Computed values

## Ba2Bi2S7 in Imma
MACE-MPA-0 (machine-learned potential) results
ΔHf: -0.75 eV per atom

## Al2PoTe2 in Imm2
HSE06 results
ΔHf: -0.48 eV per atom

## V4CrTe4 in I4/m
r2SCAN results
ΔHf: -0.34 eV per atom

## Fe2V2O7 in C2/c
HSE06 results
remark: doubtful: it includes the strain energy of another functional's geometry
ΔHf: -2.14 eV per atom

## CuPbF6 in P-3
r2SCAN results
remark: doubtful: it includes the strain energy of another functional's geometry
ΔHf: -1.94 eV per atom

## Hf2Co2Ag in P4/mbm
AM05 results
ΔHf: -0.29 eV per atom

## SbTiO3 in R3m
HSE06 results
ΔHf: -2.15 eV per atom

## Sc2STe2 in Cm
r2SCAN results
remark: doubtful: it includes the strain energy of another functional's geometry
ΔHf: -1.46 eV per atom

## ZrFe2Ge in Fm-3m
r2SCAN results
ΔHf: -0.14 eV per atom

## Mg2Zn2Se3Te in P3m1
PBEsol results
ΔHf: -0.80 eV per atom

## Zr3PtS6Se2 in C2/m
r2SCAN+rVV10 results
ΔHf: -1.39 eV per atom

## Ir2Rh3Ag in P3m1
optB88-vdW results
ΔHf: 0.11 eV per atom

## TiPtNi2Si4 in Pm
LAK results
remark: doubtful: it includes the strain energy of another functional's geometry
ΔHf: -0.35 eV per atom

## UCu2 in Cmcm
rVV10 results
remark: doubtful: it includes the strain energy of another functional's geometry
ΔHf: 0.17 eV per atom

## Mn5Fe2Ni3 in P4/mmm
OFR2 results
remark: doubtful: it includes the strain energy of another functional's geometry
ΔHf: -0.02 eV per atom

## Fe4STe3 in P4mm
TM results
remark: doubtful: it includes the strain energy of another functional's geometry
ΔHf: -0.13 eV per atom

## TiAu2 in P6/mmm
r2SCAN results
ΔHf: -0.34 eV per atom

## MnCo2InN in P4/mmm
r2SCAN results
remark: doubtful
ΔHf: -0.14 eV per atom

## NaBaHfNbO6 in F-43m
PBEsol results
ΔHf: -3.05 eV per atom

## Cu2GeSe3 in Cc
r2SCAN+D3(BJ) results
remark: doubtful: it includes the strain energy of another functional's geometry
ΔHf: -0.27 eV per atom
measured: formation enthalpy -170 kJ/mol (at 298 K, by electromotive force measurements)

## TiZrNiSi3 in Amm2
r2SCAN results
ΔHf: -0.48 eV per atom

## Hf2TiSiC4 in P3m1, P3m1 order with 10% unlike pairs
PET-OMat-S (machine-learned potential) results
ΔHf: -0.20 eV per atom

## SrCa3Pt2Pd in R3m, R3m order with 25% unlike pairs
PET-OMat-S (machine-learned potential) results
ΔHf: -0.75 eV per atom

## Co2Cu4AgMg in Pmm2
r2SCAN results
remark: doubtful: it includes the strain energy of another functional's geometry
ΔHf: 0.19 eV per atom